Simulation summary

We ran optPBE-vdW on Pd2 Ta1 in #71 (+1.2% biaxial strain in the (001) plane) (remark: without LO-TO splitting) and found that its top optical phonon is 198 cm-1. We ran PBEsol on Co9 Ta1 Ti2 in #164 and found that its volume is 11.2 Å³/atom. We ran HSE06 on Ba4 Hf1 O8 Sn1 in #65 and found that its calculated band gap is 4.98 eV. When MgZn4S5 in I-4m2 is calculated with HSE06, the calculated smallest direct gap is 3.529 eV and the hole mass (harmonic mean over directions) is 0.479 m_e. We ran LDA on Ag1 As1 Cl6 Li1 in #5 (remark: doubtful: it includes the strain energy of another functional's geometry) and found that its energy of formation is -0.95 eV/atom. When Ag2 Li1 S4 Sb1 in #82 (+1% uniaxial strain along [110], other dimensions held) is calculated with PBEsol, the energy relative to the unstrained cell is 0.524 meV/atom and the uniaxial stress, positive in tension is 0.740 GPa. When SnPAsO6 in P312 (on the lattice of SnVAsO6) is calculated with r2SCAN, the calculated band gap is 0.00 eV. We ran PBEsol on Br6 Ca1 La1 Na1 in #143 (-0.75% biaxial strain in the (11-20) plane) (remark: without LO-TO splitting) and found that its top optical phonon is 149 cm-1. When Y2Si3Al3 in Pmmm is calculated with LDA, the density of states within about 0.2 eV of the Fermi level is 0.400 states/eV per atom. We ran vdW-DF-cx on Se3 Y2 in #12 and found that its hole mass (harmonic mean over directions) is 0.502 m_e. We ran PBEsol on Mo2 Si8 Ti1 W1 in #123 and found that its energy of formation is -0.55 eV/atom. When Ca1 Cd1 O4 V1 in #8 is calculated with r²SCAN+D3(BJ), the largest spin moment on one atom is 0.858 μB. When Pd1 Sn1 Te1 in #216 is calculated with SevenNet-l3i5 (machine-learned potential), the lowest optical phonon at the zone centre (negative if imaginary) is 43.21 cm⁻¹. When Ti2MnFePt4 in Cmmm is calculated with r2SCAN, the mean distance from Mn to its 12 nearest neighbours is 2.753 Å. When Ag2 Ni1 Si1 in #194 is calculated with r2SCAN, the energy of formation is 0.06 eV/atom. We ran LDA on Ge4 Hf1 Ni4 Ti2 Zr1 in #6 (remark: doubtful) and found that its mean electron mass is 0.73 m_e. Experimentally, KAlSiO4 (P63) has a volume of 14.35 Å³/atom (diffraction). When KAlSiO4 in I-4 is calculated with SevenNet-0+D3(BJ) (machine-learned potential), the volume is 15.4 Å³/atom. When LiClF in I4/mmm is calculated with PET-MAD-S 1.6 (machine-learned potential), the volume is 14.9 Å³/atom. When AlSBr in P3m1 is calculated with PET-OMat-S+D3(BJ) (machine-learned potential), the mean lattice thermal conductivity at 300 K is 3.835 W/(m K), the lattice thermal conductivity across the c axis at 300 K is 4.973 W/(m K), the lattice thermal conductivity along the c axis at 300 K is 1.557 W/(m K) and the mean lattice thermal conductivity at 300 K with a single isotope of each element is 3.850 W/(m K). When Au4 Hf1 Si1 in #65 (on the lattice of HfAu4Ga) is calculated with r2SCAN, the density of states within about 0.2 eV of the Fermi level is 0.217 states/eV per atom, the Drude plasma energy (mean over directions) is 4.404 eV and the resistivity times mean free path, ρλ (mean over directions) is 20.84 10⁻¹⁶ Ω m². We ran HSE06 on Br4 Cs2 I2 Mn1 Sr1 in #139 and found that its largest spin moment on one atom is 4.664 μB. In experiments on N1 O2 Sr1 Ta1 (I4/mcm), the band gap is 2.1 eV. We ran HSE06 on N1 O2 Sr1 Ta1 in #46 and found that its calculated band gap is 1.79 eV. When As2 Ca1 Li2 in #164 is calculated with MACE-MPA-0 (machine-learned potential) (remark: without LO-TO splitting), the top optical phonon is 333 cm-1. We ran LDA on Al1 Au4 Ca2 Ga1 Mg2 in #21 (-4.5% biaxial strain in the (010) plane) (remark: doubtful) and found that its density of states within about 0.2 eV of the Fermi level is 0.436 states/eV per atom. When Ba1 H6 Ni1 Zn1 in #187 is calculated with PBEsol, the lowest optical phonon at the zone centre (negative if imaginary) is 106.9 cm⁻¹. When B1 Si2 Ta6 in #189 is calculated with LDA (remark: doubtful: it includes the strain energy of another functional's geometry), the energy of formation is -0.46 eV/atom. We ran MACE-MPA-0 (machine-learned potential) on Ca1 Y1 Zn4 in #71 and found that its volume is 21.1 Å³/atom. We ran PBEsol on Ir1 Mg1 Pt1 Sc1 in #216 and found that its Drude plasma energy (mean over directions) is 3.455 eV, its resistivity times mean free path, ρλ (mean over directions) is 25.68 10⁻¹⁶ Ω m² and its Poisson's ratio (Hill average) is 0.401. We ran PET-OMat-S (machine-learned potential) on Mn3 Sc2 Sn1 in #12 and found that its highest zone-centre vibration of the computed cell is 231.8 cm⁻¹. When Pd7Cu in Fm-3m is calculated with HSE06, the volume is 14.6 Å³/atom. When Cu1 Fe1 Pd2 in #123 (+1.5% uniaxial strain along [001]) is calculated with r²SCAN+rVV10, the net moment is 0.94 μB/atom. When ordered ZrS0.5Se1.5 in #6 is calculated with r²SCAN+D3(BJ), the lowest optical phonon at the zone centre (negative if imaginary) is 68.47 cm⁻¹.